## CdSbAs (I212121)
r2SCANh results
mean atomic volume: 28.3 Å^3/atom

## ReRu₂Al₃Ge₂ (P4mm, tetragonal)
r²SCAN results
mean atomic volume: 13.9 Å^3/atom

## Li₂VO₃ (C2/m, monoclinic)
r2SCAN+U results
mean atomic volume: 8.5 Å^3/atom

## Ga3P2Se (P-3m1)
r2SCAN+rVV10 results
mean atomic volume: 21.7 Å^3/atom

## LiBePS₄ (I4̄, tetragonal)
r²SCAN results
mean atomic volume: 19.2 Å^3/atom

## CuO (Pbam)
r2SCAN+U results
mean atomic volume: 10.4 Å^3/atom
experiment: CuO (C2/c): volume = 10.13 Å³/atom (diffraction)

## LaRuIrB₂ (F222, orthorhombic)
r²SCAN results
mean atomic volume: 15.2 Å^3/atom

## SiO2 (I-42d)
r²SCAN results
mean atomic volume: 14.9 Å^3/atom
experiment: SiO2 (P3121): volume = 12.56 Å³/atom (diffraction)

## Li₂AsP (P2₁/c, monoclinic)
r²SCAN results
mean atomic volume: 16.9 Å^3/atom

## LiLa₃Se₄ (I4/mmm, tetragonal)
LAK results
mean atomic volume: 28.7 Å^3/atom

## Sn₂TaSe₂ (Fmm2, orthorhombic)
rev-vdW-DF2 results
mean atomic volume: 24.3 Å^3/atom

## YInTeSe (R3m)
r²SCAN results
mean atomic volume: 31.4 Å^3/atom

## Os₃O₈ (Cmmm, orthorhombic)
r²SCAN results
mean atomic volume: 12.8 Å^3/atom

## MnZnP7 (P1)
r²SCAN results
mean atomic volume: 15.7 Å^3/atom

## Pd₄S (tetrapalladium sulfide) (P4̄2₁c, tetragonal)
r²SCAN results
mean atomic volume: 14.9 Å^3/atom

## InTaO₃F₂ (Pmma, orthorhombic)
HSE results
mean atomic volume: 13.7 Å^3/atom

## L21 Co₂TaGa
r²SCAN results
mean atomic volume: 12.9 Å^3/atom
experiment: volume = 12.99 Å³/atom (diffraction)

## NaInCl2 (R-3m)
r2SCAN+rVV10 results
mean atomic volume: 26.0 Å^3/atom

## LaDyTi₂O₅S₂ (Cmmm, orthorhombic)
r²SCAN results
mean atomic volume: 15.5 Å^3/atom

## YBeSi (I4₁md, tetragonal)
r²SCAN results
mean atomic volume: 17.5 Å^3/atom

## SrAl4O7 (C2/c)
r²SCAN results
mean atomic volume: 13.1 Å^3/atom
experiment: volume = 13.03 Å³/atom (diffraction)

## Zr₆Pt₂Pb (I4/mcm, tetragonal)
GGA-PBEsol results
mean atomic volume: 21.0 Å^3/atom

## LaSn₃NbW₃O₁₆ (P1, triclinic)
r²SCAN results
mean atomic volume: 15.2 Å^3/atom

## Sc₄SbSeBr₄ (P2/m, monoclinic)
r²SCAN results
mean atomic volume: 26.4 Å^3/atom